Computed values

Task: estimate the PET-OMat-S (machine-learned potential) result for TaMnP (P4/nmm).
Answer: G_H 104.0 GPa, E_VRH 268.8 GPa, elastic constant C11 313.6 GPa, elastic constant C12 214.3 GPa, elastic constant C13 124.0 GPa and elastic constant C33 392.5 GPa

Task: estimate the DFT-PBEsol result for Pb2SnSe3 (Fmmm).
Answer: density 7.694 g/cm^3 and average distance from each atom to its closest neighbor 2.990 angstrom

Task: estimate the DFT-PBE result for Ag2ZnSiSe4 (C2) (C2 order).
Answer: density 5.109 g/cm^3, average distance from each atom to its closest neighbor 2.401 angstrom, lattice parameter a 8.581 angstrom, lattice parameter b 10.88 angstrom, cell parameter along the c axis 13.73 angstrom and conventional unit-cell parameter β 108.0 degrees

Task: estimate the DFT-PBEsol result for CdP2 (cadmium diphosphide) (I4_122) (applied [110]–[001] shear of +4.5%).
Answer: calculated direct band gap 1.451 eV
Measurements on unstrained CdP2 (P43212) find a band gap of 2.06 eV (single crystal, 300 K).

Q: What does vdW-DF2 give for WMoS2Te2 (P-6m2) (applied [11-20]–[1-100] shear of +5.4%)?
A: The calculated energy gap is 0.00 eV.

Q: What does DFT-PBEsol give for AuIn3 (C2/m) (-0.75% biaxial strain in the (001) plane) (remark: doubtful)?
A: The average band velocity magnitude at E_F is 9.620 10⁵ m/s and the strain energy per atom is 0.532 meV/atom.

Task: estimate the DFT-PBE result for Y2ScNbO7 (Cm) (+2.4% biaxial strain in the (010) plane).
Answer: largest O–ligand distance in the first coordination shell 2.391 angstrom and relative change in the (010) interplanar spacing -3.005 %

Q: What does DFT-PBE give for WHfIr2O8 (Pmmm) (constrained to the WRuIr2O8 lattice)?
A: The average distance from each atom to its closest neighbor is 1.977 angstrom and the mean distance d_avg of the 6 nearest atoms from the Hf site is 2.034 angstrom.

Q: What does DFT (LDA) give for Cs2YAsSe (P-6m2)?
A: The enthalpy of formation is -0.70 eV/atom.

Task: estimate the PBE+D3(BJ) result for Ga2SeS (P-3m1).
Answer: lattice parameter a 3.681 angstrom, cell parameter along the c axis 15.69 angstrom, density 4.517 g/cm^3 and average distance from each atom to its closest neighbor 2.408 angstrom

Task: estimate the PET-OMat-S (machine-learned potential) result for PtNi3Sn4 (R3m).
Answer: atomic volume 17.9 Å³/atom

Task: estimate the DFT-PBE result for fcc nickel.
Answer: θ_D^el 483.2 K
As measured, Ni (Fm-3m) has a Debye temperature of 375 K (coarse-grained).

Q: What does DFT-PBEsol give for BaSrHfPbO6 (F-43m) (on the lattice of BaSrHfTiO6) (remark: doubtful)?
A: The orientationally averaged effective hole mass (harmonic average) is 0.607 m_e.

Task: estimate the MACE-MPA-0 (machine-learned potential) result for Sn3SiC4 (P-43m) (P-42m ordering).
Answer: atomic volume 14.8 Å³/atom

Task: estimate the GFN1-xTB (tight binding) result for Al6P3As2Sb (P3m1).
Answer: atomic volume 22.0 Å³/atom

Q: What does DFT-r2SCAN give for CrSbO4 (chromium antimonate) (Cmcm) (remark: not the ground state)?
A: The calculated energy gap is 1.01 eV.

Task: estimate the rev-vdW-DF2 result for 1T-hafnium diselenide (P-3m1) (uniaxially strained by -1.5% along [11-20], zero transverse strain) (remark: without LO-TO splitting).
Answer: maximum zone-center phonon frequency (no LO-TO splitting) 227 cm⁻¹

Q: What does DFT-PBEsol give for tetragonal lead titanate ((001) in-plane biaxial strain of -0.8%)?
A: The static dielectric constant is 54.5.
In experiments on unstrained PbTiO3 (perovskite, P4mm), the static permittivity is 200 (approximate value).

Q: What does DFT-PBEsol give for ScB4Al3N8 (Pm)?
A: The conduction-band effective mass is 1.22 m_e.

Task: estimate the DFT-PBEsol result for RuCoTiSi6 (Imm2).
Answer: atomic volume 14.3 Å³/atom

Task: estimate the DFT-PBEsol result for LaTiSc2O6 (P-3m1).
Answer: enthalpy of formation -3.23 eV/atom

Task: estimate the r2SCAN+D3(BJ)-ATM result for alpha-cristobalite-type carbon dioxide (P4_12_12) (at p = 9 GPa).
Answer: relative enthalpy ΔH vs. the P6222 polymorph -298.2 meV/atom

Task: estimate the PW91 result for NbTi3Si4 (Pmmm).
Answer: atomic volume 15.1 Å³/atom

Q: What does DFT-PBEsol give for W3Mo5N8 (C2/m) (+1% uniaxial deformation along [001])?
A: The density of states within about 0.4 eV of the Fermi energy is 0.444 states/eV per atom, the strain energy per atom is 1.465 meV/atom and the axial stress under uniaxial loading (tensile positive) is 4.806 GPa.